Computed values

According to DFT-HSE06, the Va(N)⁰ defect (site 2 of 2) in Zr₄AuN₃ [P6₃/mmc] (48-atom simulation cell) has a DOS within ~0.4 eV of E_F of 0.351 states/eV per atom. At the DFT-HSE06 level, SrFeRhP2 [I-4m2] shows a bulk modulus of 98 GPa. According to DFT-r2SCAN, the W(Ti) defect in tausonite (strontium titanate) (substitution level 1/8) (remark: doubtful) has a substitution energy E_sub of 3.88 eV. According to DFT-PBEsol, Au3Ag2BiIn2 [Fmmm] has a DOS within ~0.4 eV of E_F of 0.313 states/eV per atom and a max. Γ phonon freq. (computed cell) of 153.4 1/cm. At the DFT-PBEsol level, the Sr(Ba) defect in NaBaNb₂O₆ [P4/mmm] (25% Sr doping) shows a DOS within ~0.4 eV of E_F of 0.175 states/eV per atom. At the DFT-r2SCAN level, the (110) face of Nb₅W₃ [P4/mmm] (11.4 Å thick) shows a mean nearest-neighbor separation of 2.733 Å, a slab thickness between the outermost nuclei of 9.140 Å and a shortest nearest-neighbor distance of 2.700 Å. According to N12, the (100) surface of Co2Ni8Zn [C2/m] (18.2 Å film) has a work function φ of 4.15 eV. According to TASK, the (010) face of YbBr₂ (ytterbium(II) bromide) [Pnnm] (6.8 Å thick) (remark: 4f levels left out) has a calculated minimum direct band gap of 7.326 eV. At the DFT-r2SCAN level, Ca substituting for Sr in Sr2WAgO6 [C2/m] (1 in 6) shows a lattice parameter along the a axis of 10.22 Å, a cell length b of 5.580 Å, a lattice constant c of 5.586 Å, a mean distance between the dopant and its 7 nearest neighbours of 2.551 Å and a relative change in mean atomic volume of -0.865 %. At the DFT-HSE06 level, α-SnSe [Pnma] shows a calculated largest spacing between adjacent energy levels near the Fermi level of 1.035 eV and a calculated E_gap (HOMO-LUMO) of 1.035 eV. Experimentally, it has a band gap of 0.88 eV (polycrystal, 95% dense, UV-Vis-NIR reflectance). According to vdW-DF, Cu substituting for Ni in NiWO4 [P2/c] (1 in 4) (remark: doubtful: it includes the strain energy of another functional's geometry) has a substitution energy E_sub of 0.86 eV. At the HISS+SOC level, Ti4ZnN3 [P63/mmc] shows a DOS within ~0.4 eV of E_F of 0.330 states/eV per atom. According to DFT-HSE06, the (112̄0) face of Ti₂Mo₃ [R3̄m] (11.0 Å thick) has a calculated VBM–CBM gap of 0.00 eV. According to r2SCAN+SOC, the C(B)⁰ defect in LaB₂C [R3̄m] (48-atom supercell, elemental reference states) (remark: doubtful: it includes the strain energy of another functional's geometry) has an E_f of 0.74 eV. At the DFT-PBEsol level, Nb2WMo [P4/mmm] (remark: without LO-TO splitting) shows a top zone-centre optical mode of 268 1/cm. At the DFT-PBEsol level, La₄NP₂Bi [Cmcm] shows a formation energy from the elements of -1.37 eV atom⁻¹. At the DFT-HSE06 level, ordered Ge₀.₅Sn₁.₅SiC [P1] shows a calculated VBM–CBM gap of 0.94 eV. At the MACE-MPA-0 (machine-learned potential) level, HfO₂ (hafnium oxide) [Pmn2₁] shows a volume per atom of 11.3 Å^3/atom. Measurements on HfO2 (P21/c) find a volume of 11.53 Å³/atom (diffraction). According to DFT-r2SCAN, the Hᵢ⁰ defect in Ti₂Ge [P4/nmm] (24-atom simulation cell) has a largest host-atom relaxation distance of 0.058 Å. According to DFT-r2SCAN, Pb substituting for Ba in BaHgSnS4 [Ama2] (1 in 4) has a relative change in mean atomic volume of -2.265 %. According to DFT-HSE06, the (100) face of TiSnSb [Fddd] (8.2 Å thick) has a work function φ of 4.25 eV. At the BEEF-vdW level, Rh2CuAl [P4/mmm] shows a DOS within ~0.4 eV of E_F of 0.839 states/eV per atom. According to DFT-HSE06, the (010) face of FeBi₂SnO₆ [P2₁/c] (12.0 Å thick) has a largest on-site spin moment of 3.541 Bohr magnetons. According to DFT-r2SCAN, the (112̄0) face of TaCrB₄ [P6/mmm] (4.6 Å thick) has a net magnetization of 0.04 μB per atom.